hexagonal perovskite barium nickelate by r²SCAN → mass density 6.13 g/cm^3, cohesive energy Ec 5.00 eV per atom
Li₂Ti₆O₁₃ (lithium hexatitanate) [C2/m, #12] by G0W0 with the Bethe-Salpeter equation (from r²SCAN) → calculated optical gap E_opt from G_0W_0 plus the Bethe-Salpeter equation 4.05 eV, lowest direct exciton energy (G0W0+BSE) 4.05 eV, calculated exciton binding energy Eb accounted for in the optical band gap 0.90 eV [experiment: band gap = 3.52 eV (powder)]
Li1 N1 [Pmmm, #47] by r²SCAN → mass density 1.57 g/cm^3, decomposition energy ΔEd (compound minus competing phases) 164 meV per atom, density of states at the Fermi level 0.31 per eV per atom
Ca2 Cd1 O4 Sr1 [Cmmm, #65] by r²SCAN → ΔEf -2.65 eV per atom